Sr2YInTe5 [Cmc21, orthorhombic] by r2SCAN -> heat of formation -1.49 eV/atom
Li6HgCl8 [Fm-3m] by HSE06@PBE -> calculated band gap E_g 3.84 eV
Nb2CN [I4/mmm, tetragonal] by PBE -> heat of formation -0.81 eV/atom
Sn2Si3C5 [R3m] by PET-OMAD-S (machine-learned potential) -> elastic stiffness coefficient c44 95.05 GPa
YOBr, two-dimensional (2D) nanosheet by PBEsol -> average two-dimensional elastic modulus E_2D 111.7 N/m
ordered Zr0.5Ti0.5Si [Pmn21, orthorhombic], -2.4% biaxial strain in the (001) plane by PET-OMat-S (machine-learned potential) -> strain energy per atom 18.22 meV/atom, average in-plane stress (σ_xx + σ_yy)/2 (tensile > 0) -7.739 GPa
IrWO5 [Amm2, orthorhombic], +2% uniaxial strain along [010] by r2SCAN -> longest O bond length in the first coordination shell 2.072 Å, avg. transverse strain ε_T -0.305 %
Li4GeS3O [Cmc21, orthorhombic] by RPBE (remark: doubtful: it includes the strain energy of another functional's geometry) -> heat of formation -1.17 eV/atom
NaMnH3 [Pm-3m], +1.5% biaxial strain in the (111) plane by PBEsol (remark: not the ground state) -> volume per atom 10.3 Å³ per atom
ordered Mg0.5Zn0.5Te [P-4m2, tetragonal], +2.4% biaxial strain in the (110) plane by PBE -> volume per atom 32.5 Å³ per atom
Cd3MgZn2O6 [P31m], +1% uniaxial strain along [11-20] by r2SCAN -> strain energy per atom 0.348 meV/atom, σ_uniaxial (tensile > 0) 0.799 GPa
CaAu2O4 [I41/a, tetragonal] by MACE-MPA-0 (machine-learned potential) -> volume per atom 13.6 Å³ per atom [measured: volume 12.86 Å³/atom (diffraction)]